Simulation summary

Formula & Symmetry & Case & Method & Cell volume per atom [Å³/atom] & lab value \\
\hline
C16H8N2 & P-1 & at 1 GPa & rVV10 & 9.5 & C16H8N2 (P-1) at ambient pressure: volume 10.40 Å³/atom (293 K, diffraction) \\